Calculated properties

Crystal; Space group; Case; Functional; Remark; Average volume per atom [Å3/atom]; lab value
tetragonal InBa2NbO6 (indium barium niobium oxide); P4/mmm, #123; -; r2SCAN meta-GGA; -; 14.5; -
tetragonal GeSiSn2; P-4m2, #115; -; r²SCAN+rVV10; -; 27.8; -
pyrochlore O7Sc2Si2; -; P = 6 GPa; rSCAN; -; 8.9; O7Sc2Si2 (C2/m) at ambient pressure: volume = 11.47 Å³/atom (diffraction)
tetragonal Pb2SnHfO6 (lead tin hafnium oxide); P4mm, #99; -; GGA-PBE; -; 14.4; -
simple cubic Sb; -; -; r2SCAN meta-GGA; -; 29.4; volume = 31.55 Å³/atom (diffraction)
monoclinic AlAs6Ga6Sb; Cm, #8; (001)-plane biaxial strain: -0.8%; GFN1-xTB (tight binding); -; 24.1; -
tetragonal HfNbO4 (hafnium niobium oxide); P-4m2, #115; -; MACE-MPA-0 (machine-learned potential); -; 11.1; -
orthorhombic Mg3SnZr2O9 (magnesium tin zirconium oxide); Cmmm, #65; P = 12 GPa; PET-OMat-S (machine-learned potential); -; 12.5; -
orthorhombic Sc5InN6 (scandium indium nitride); Cmmm, #65; (001)-plane biaxial strain: -1%; MACE-MPA-0 (machine-learned potential); -; 11.5; -
KNbO3; P4mm; -; PET-OMAD-S (machine-learned potential); -; 12.8; volume = 12.98 Å³/atom (diffraction)
rhombohedral SrFe2TiO6 (strontium iron titanium oxide); R32, #155; -; SevenNet-l3i5 (machine-learned potential); -; 11.7; -
monoclinic Sc2InN3 (scandium indium nitride); C2/m, #12; -; GGA-PBEsol; -; 11.7; -
monoclinic Bi4Ti3O12 (bismuth titanium oxide); C2/m, #12; -; PET-OMat-S (machine-learned potential); -; 13.4; Bi4Ti3O12 (Fmmm): volume = 12.97 Å³/atom (diffraction)
tetragonal BaCaTi2O6 (barium calcium titanium oxide); P4mm, #99; -; rigid-ion Morse (force field); doubtful; 12.1; -
hexagonal RuPt intermetallic; P-6m2, #187; (11-20)-plane biaxial strain: +1.5%; PET-OMat-S (machine-learned potential); -; 14.9; -
tetragonal BaO6PbSnZr; P4mm, #99; P = 5 GPa; PET-OMat-S (machine-learned potential); -; 14.2; -